{"formula": "Cs2YScSe4", "sg": "P-3m1", "xc": "r2SCAN", "hole mass (harmonic mean over directions) [m_e]": 0.570, "shear modulus (Hill average) [GPa]": 23.87, "Young's modulus (Hill average) [GPa]": 59.72, "elastic constant C11 [GPa]": 69.64, "elastic constant C12 [GPa]": 24.59}
{"formula": "TaCo", "sg": "Pnma", "xc": "r2SCAN+rVV10", "volume [Å³/atom]": 14}
{"formula": "ZrGeO4 (zirconium germanate)", "sg": "I41/amd", "xc": "r2SCAN", "lowest optical phonon at the zone centre (negative if imaginary) [cm⁻¹]": 109.6}
{"formula": "Hf2ZrCo", "sg": "Cmc21", "xc": "PBEsol", "volume [Å³/atom]": 19}
{"formula": "Co5Pd4Ni", "sg": "P3m1", "xc": "PET-OMat-S (machine-learned potential)", "lowest optical phonon at the zone centre (negative if imaginary) [cm⁻¹]": 36.41}
{"formula": "alpha-tungsten diphosphide", "case": "+2.25% shear strain between [010] and [100]", "xc": "HSE06", "theoretical band gap [eV]": 0.0, "experiment": "unstrained WP2 (Cmc21): band gap 0 eV (a metal, no gap)"}
{"formula": "CTe2 (carbon ditelluride)", "sg": "P42/mnm", "xc": "SCAN+rVV10", "volume [Å³/atom]": 36}
{"formula": "CaSn2Te3", "sg": "P-3m1", "case": "+2% biaxial strain in the (0001) plane, other dimensions held", "xc": "GLLB-SC", "hole mass (harmonic mean over directions) [m_e]": 0.197}
{"formula": "Ti3MoCo2Si2Ge", "sg": "Amm2", "xc": "r2SCAN", "volume [Å³/atom]": 14}
{"formula": "ScTe", "sg": "P63/mmc", "case": "-0.75% biaxial strain in the (10-10) plane", "xc": "optB88-vdW", "volume [Å³/atom]": 25, "experiment": "unstrained ScTe (P63/mmc): volume 24.71 Å³/atom (293 K, diffraction)"}
{"formula": "Rb4ZrTiBi4", "sg": "I222", "xc": "PET-OMat-S (machine-learned potential)", "shear modulus (Hill average) [GPa]": 4.63, "Young's modulus (Hill average) [GPa]": 12.42, "Poisson's ratio (Hill average)": 0.343, "longitudinal speed of sound in a polycrystal [km/s]": 2.001, "transverse speed of sound in a polycrystal [km/s]": 0.979, "elastic Debye temperature [K]": 91.84}
{"formula": "Ta5Cr4", "sg": "I4/mmm", "case": "-3% biaxial strain in the (110) plane", "xc": "AM05", "density of states within about 0.2 eV of the Fermi level [states/eV per atom]": 0.790}
{"formula": "MgZnPb4Sn2Se4S4", "sg": "Pm", "xc": "PBEsol", "lattice constant a [Å]": 7.153, "lattice constant b [Å]": 4.094, "lattice constant c [Å]": 13.67, "density [g/cm³]": 6.775, "mean distance to the nearest neighbour [Å]": 2.703, "β of the conventional cell [°]": 101.5}
{"formula": "MnCo2Ge", "sg": "Fm-3m", "case": "+3% biaxial strain in the (001) plane, other dimensions held", "xc": "PBEsol+SOC", "net moment [μB/atom]": 1.2, "experiment": "unstrained MnCo2Ge (Heusler, Fm-3m): saturation moment per atom 1.23 μB"}
{"formula": "EuCu2Ga2", "sg": "P4/nmm", "xc": "PBEsol", "density of states within about 0.2 eV of the Fermi level [states/eV per atom]": 1.267, "spin polarisation near the Fermi level [%]": 60.55, "largest spin moment on one atom [μB]": 6.694}
{"formula": "FeNiSn", "sg": "F-43m", "xc": "WC", "net moment [μB/atom]": 1.1}
{"formula": "Ag8Pb", "sg": "I4/mmm", "xc": "PBEsol", "energy of formation [eV/atom]": 0.0}
{"formula": "FeSn4", "sg": "P4/mcc", "xc": "HSE03", "elastic constant C33 [GPa]": 144.4, "elastic constant C44 [GPa]": 35.88, "Poisson's ratio (Hill average)": 0.199, "longitudinal speed of sound in a polycrystal [km/s]": 4.129, "transverse speed of sound in a polycrystal [km/s]": 2.532, "elastic Debye temperature [K]": 295.4}
{"formula": "Ti3Cu2Ga3", "sg": "P-62m", "xc": "MACE-MPA-0 (machine-learned potential)", "remark": "without LO-TO splitting", "top optical phonon [cm-1]": 252}
{"formula": "TiMoSe2Te2", "sg": "P3m1", "case": "+1.6% biaxial strain in the (0001) plane", "xc": "vdW-DF-cx", "remark": "doubtful: the average over energy may be far from the value at the Fermi level itself, and can even change the other way", "density of states within about 0.2 eV of the Fermi level [states/eV per atom]": 0.329}
{"formula": "15R-ZnS", "sg": "R3m", "xc": "r2SCAN", "volume [Å³/atom]": 20, "experiment": "volume 19.85 Å³/atom (15-layer polytype, diffraction)"}
{"formula": "Ca2Cu6P5", "sg": "I4/mmm", "xc": "LDA", "density of states within about 0.4 eV of the Fermi level [states/eV per atom]": 0.210}
{"formula": "Mn2FeNi9", "sg": "P-3m1", "xc": "HSE06", "energy of formation [eV/atom]": -0.3}
{"formula": "GaBNP", "sg": "C2/m", "xc": "r2SCAN+rVV10", "lattice constant a [Å]": 13.10, "lattice constant b [Å]": 3.241, "lattice constant c [Å]": 5.631, "density [g/cm³]": 3.797, "mean distance to the nearest neighbour [Å]": 1.655, "β of the conventional cell [°]": 113.2}
{"formula": "TiNiAl4", "sg": "P2/c", "xc": "r2SCAN", "density [g/cm³]": 4.091, "mean distance to the nearest neighbour [Å]": 2.601}
{"formula": "TiAl2", "sg": "Pmmn", "xc": "r2SCAN", "volume [Å³/atom]": 16, "experiment": "TiAl2 (Cmmm): volume 16.09 Å³/atom (diffraction)"}
{"formula": "In3BAs4", "sg": "Amm2", "xc": "PBEsol", "energy of formation [eV/atom]": 0.1}
{"formula": "SrMgSSe", "sg": "R3m", "xc": "HSE06", "energy of formation [eV/atom]": -1.8}
{"formula": "Sn2PtS4Se2", "sg": "C2/m", "xc": "r2SCAN+D3(BJ)", "mean electron mass [m_e]": 0.35}
{"formula": "Sn", "sg": "Pm-3m", "xc": "r2SCAN", "density of states within about 0.2 eV of the Fermi level [states/eV per atom]": 0.546, "mean Fermi velocity [10⁵ m/s]": 13.63}
{"formula": "HfNiSi3", "sg": "P2/m", "case": "+1.6% biaxial strain in the (100) plane", "xc": "HLE17", "density of states within about 0.2 eV of the Fermi level [states/eV per atom]": 0.214}
{"formula": "MnCoPd2Fe8", "sg": "I4mm", "xc": "PBEsol", "volume [Å³/atom]": 12}